Simulation summary

Crystal  Symmetry  System  Theory  Remark  Result  experiment
niobium monosulfide  P-6m2, hexagonal  +2.25% biaxial strain in the (0001) plane, other dimensions held  PBEsol  -  density of electronic states g(E) within roughly 0.2 eV on either side of the Fermi level 0.643 states/eV per atom; mean Fermi speed 5.455 10⁵ m/s; strain energy per atom 19.10 meV atom⁻¹; average in-plane normal stress (+ tensile, − compressive) 8.526 GPa  -
AgCu$_7$  Fm-3m, cubic  -  OFR2  -  density of electronic states g(E) within roughly 0.2 eV on either side of the Fermi level 0.314 states/eV per atom  -
MnPtCoSn  F-43m, cubic  -  TPSS  -  density of electronic states g(E) within roughly 0.2 eV on either side of the Fermi level 0.561 states/eV per atom; mean Fermi speed 3.961 10⁵ m/s; spin polarization near the Fermi level -40.10 %; largest local magnetic moment (spin contribution) 3.714 Bohr magnetons  -
ZrPtGe$_2$  P4/nmm, tetragonal  -  TM  -  density of electronic states g(E) within roughly 0.2 eV on either side of the Fermi level 0.465 states/eV per atom  -
TiPt2Al5  I4/mmm  +1.2% uniaxial strain along [100]  HSE06  -  density of electronic states g(E) within roughly 0.2 eV on either side of the Fermi level 0.261 states/eV per atom; strain energy per atom 1.195 meV atom⁻¹; uniaxial normal stress (compression negative) 2.112 GPa  -
Ru$_4$Pd$_5$  I4/mmm, tetragonal  -  r2SCAN+rVV10  -  density of electronic states g(E) within roughly 0.2 eV on either side of the Fermi level 1.334 states/eV per atom  -
iron palladium  R-3m, rhombohedral  -  LDA (VWN)  -  density of electronic states g(E) within roughly 0.2 eV on either side of the Fermi level 0.850 states/eV per atom; mean Fermi speed 3.891 10⁵ m/s; spin polarization near the Fermi level -65.75 %; largest local magnetic moment (spin contribution) 2.810 Bohr magnetons  FePd (P4/mmm): ordered moment 3.01 μB (for Fe, extrapolated from room temperature to 0 K, by neutron diffraction)
AgErS$_2$  R-3m, rhombohedral  -  PBEsol  -  density of electronic states g(E) within roughly 0.2 eV on either side of the Fermi level 1.502 states/eV per atom; mean Fermi speed 0.623 10⁵ m/s; spin polarization near the Fermi level -85.56 %; largest local magnetic moment (spin contribution) 2.656 Bohr magnetons  -
TiSb$_3$P  Pm, monoclinic  +3% uniaxial strain along [010], other dimensions held  r²SCAN  -  density of electronic states g(E) within roughly 0.2 eV on either side of the Fermi level 0.632 states/eV per atom; uniaxial normal stress (compression negative) 2.212 GPa  -
Ti$_3$Ru$_5$  Cmmm, orthorhombic  -  PBEsol  -  density of electronic states g(E) within roughly 0.2 eV on either side of the Fermi level 1.022 states/eV per atom  -
Ni$_3$Ag  Pm-3m, cubic  -  OFR2  doubtful  density of electronic states g(E) within roughly 0.2 eV on either side of the Fermi level 1.147 states/eV per atom; mean Fermi speed 2.852 10⁵ m/s  -
Co$_2$Pd$_2$Ni$_3$  Cm, monoclinic  -  OFR2  -  density of electronic states g(E) within roughly 0.2 eV on either side of the Fermi level 1.051 states/eV per atom; spin polarization near the Fermi level -75.43 %; largest local magnetic moment (spin contribution) 1.892 Bohr magnetons  -
ZrTaNb$_6$  Amm2, orthorhombic  -  HSE06  -  density of electronic states g(E) within roughly 0.2 eV on either side of the Fermi level 1.102 states/eV per atom  -
Sr4Ni3As  Pmm2  -  vdW-DF2  -  density of electronic states g(E) within roughly 0.2 eV on either side of the Fermi level 0.582 states/eV per atom  -
L12 Fe$_3$Ga  -  +2% uniaxial strain along [110]  r²SCAN  -  density of electronic states g(E) within roughly 0.2 eV on either side of the Fermi level 0.403 states/eV per atom; mean Fermi speed 3.653 10⁵ m/s; spin polarization near the Fermi level -38.47 %; largest local magnetic moment (spin contribution) 2.608 Bohr magnetons; strain energy per atom 1.496 meV atom⁻¹; uniaxial normal stress (compression negative) 1.853 GPa  unstrained Fe3Ga (Fm-3m): ordered moment 2.18 μB (for Fe, 298 K, site D)
CoAgSn6  R-3  -  AM05  -  density of electronic states g(E) within roughly 0.2 eV on either side of the Fermi level 0.490 states/eV per atom  -